EAM (force field) predicts that tetragonal W5Mo3 (space group P4/mmm) has a volume of 15.9 A^3/atom. r2SCAN predicts that rhombohedral Al7P6Sb (space group R3m) has a volume of 21.7 A^3/atom. optB88-vdW gives rhombohedral AlB3N3As (space group R3m) a volume of 9.2 A^3/atom. r2SCAN predicts that trigonal BeZn2Se2Te (space group P3m1) has a volume of 22.7 A^3/atom. PBEsol gives triclinic CdInAlSe3Te (space group P1) (+3.6% uniaxial strain parallel to [100]) a volume of 28.4 A^3/atom. MS0 gives NbTiSi (space group I4/mmm) a volume of 15.7 A^3/atom. Experiment gives unstrained SrSe (Fm-3m) a volume of 30.23 Å³/atom (diffraction). PBEsol predicts that NaCl-type SrSe (-1.2% equibiaxial strain in (001)) has a volume of 29.1 A^3/atom. SevenNet-l3i5 (machine-learned potential) gives rhombohedral InYO2 (space group R-3m) a volume of 17.2 A^3/atom. Experimentally, NaMnCl3 (R-3) has a volume of 23.36 Å³/atom (diffraction). HSE06 gives ilmenite-type NaMnCl3 a volume of 23.8 A^3/atom. LDA gives tetragonal YScInN3 (space group I4mm) (+1.6% equibiaxial strain in (001)) a volume of 12.8 A^3/atom. PET-OMat-S (machine-learned potential) gives cubic Al3BN4 (space group P-43m) (+1% equibiaxial strain in (110)) a volume of 9.5 A^3/atom. PBEsol gives tetragonal Tl2CdF4 (space group I4/mmm) a volume of 18.8 A^3/atom. As measured, YPb2 (Cmcm) has a volume of 27.77 Å³/atom (diffraction). vdW-DF3-opt2 predicts that orthorhombic YPb2 (space group Cmcm) has a volume of 28.0 A^3/atom. When ZnP2 (P43212) is measured, the volume is 19.82 Å³/atom (diffraction). vdW-DF-C09 predicts that orthorhombic ZnP2 (space group Pna21) has a volume of 19.6 A^3/atom. In experiments on AlSb (F-43m), the volume is 28.86 Å³/atom (diffraction). PET-OMat-S+D3(BJ) (machine-learned potential) gives cubic AlSb (space group F-43m) a volume of 29.1 A^3/atom. PET-MAD-S 1.6 (machine-learned potential) predicts that Ba2SSe (space group R3m) has a volume of 34.6 A^3/atom.